ordered Ge1.5Si1.5N4 (space group Pm, monoclinic), Ce(Si) defect (site 2 of 3), 1 out of 6
functional: GGA-PBEsol
cell parameter a: 8.083 angstrom
lattice parameter b: 3.067 angstrom
c-axis lattice parameter: 7.965 angstrom
average nearest-neighbor distance at the 4-coordinate dopant site: 2.110 angstrom
relative change in volume per atom: 6.880 %

ordered MoS0.25Se1.75 (space group Cm, monoclinic)
functional: r²SCAN+D3(BJ)
cell parameter a: 11.39 angstrom
lattice parameter b: 6.575 angstrom
c-axis lattice parameter: 6.729 angstrom
calculated density: 6.653 g/cm³
average nearest-neighbour interatomic distance: 2.483 angstrom
interaxial angle β in the conventional cell: 106.3 °

4H-ZnS (space group P63mc)
functional: GGA-PBE
cell parameter a: 3.847 angstrom
c-axis lattice parameter: 12.59 angstrom
lab value: a = 3.82, c = 12.48 Å (4H)

Hf2SSe2Te (space group P3m1)
functional: PBE+D3(BJ)
cell parameter a: 3.705 angstrom
c-axis lattice parameter: 12.37 angstrom

Ga2AlN2P (space group Cm, monoclinic)
functional: GGA-PBE
cell parameter a: 17.80 angstrom
lattice parameter b: 3.421 angstrom
c-axis lattice parameter: 5.982 angstrom

niobium tetratelluride (space group P4/mcc, tetragonal)
functional: GGA-PBE
cell parameter a: 6.620 angstrom
c-axis lattice parameter: 6.930 angstrom
calculated density: 6.598 g/cm³
average nearest-neighbour interatomic distance: 2.902 angstrom
mean interatomic distance between niobium and its 8 nearest neighbouring atoms: 2.902 angstrom
lab value: a = 6.499, c = 6.837 Å (diffraction)

KAg2PS4 (space group I-42m, tetragonal)
functional: GGA-PBEsol
cell parameter a: 6.504 angstrom
c-axis lattice parameter: 8.278 angstrom
lab value: a = 6.647, c = 8.169 Å (diffraction)

ordered W0.5Mo0.5S2, vanadium atom occupying a W lattice site in a sheet, 1 out of 6
functional: GGA-PBE
cell parameter a: 3.189 angstrom
lattice parameter b: 5.524 angstrom
separation of the outermost nuclei along the surface normal: 3.131 angstrom
average nearest-neighbor distance at the 6-coordinate dopant site: 2.369 angstrom
relative change in area per atom: 0.199 %

Al3P2As (space group Imm2), S substituting for As, 11.1% S
functional: r²SCAN
cell parameter a: 3.901 angstrom
lattice parameter b: 11.71 angstrom
c-axis lattice parameter: 5.538 angstrom
average nearest-neighbor distance at the 4-coordinate dopant site: 2.456 angstrom
relative change in volume per atom: -0.733 %

Ga2Al3P4As (space group Cm)
functional: GGA-PBEsol
cell parameter a: 6.738 angstrom
lattice parameter b: 3.891 angstrom
c-axis lattice parameter: 16.03 angstrom

Hf3S4Se2 (space group P-3m1, trigonal)
functional: PBE+D3(BJ)
cell parameter a: 3.645 angstrom
c-axis lattice parameter: 17.61 angstrom

NbSeSBr2 (space group C2/m, monoclinic)
functional: PBE+D3(BJ)
cell parameter a: 6.590 angstrom
lattice parameter b: 11.53 angstrom
c-axis lattice parameter: 6.804 angstrom